DFT results

SCAN0 predicts that orthorhombic silver aluminate (under uniaxial strain of +1.5% in the [001] direction) has a calculated bandgap energy of 3.38 eV. Experimentally, unstrained AgAlO2 (Pna21) has a band gap of 2.83 eV.
DFT (LDA) predicts that rhombohedral CaZnC2N4 [R-3m] (periodic 2/2 multilayer) has a calculated bandgap energy of 2.64 eV.
BEEF-vdW gives tetragonal CaNiAsN [P4/nmm] a calculated bandgap energy of 0.00 eV.
DFT-r2SCAN gives tetragonal ordered Mg0.25Zn0.75O [P-4m2] a calculated bandgap energy of 1.70 eV. In experiments on Mg0.25Zn0.75O (alloy, wurtzite, P63mc), the band gap is 3.8 eV (film, 300 K, optical absorption).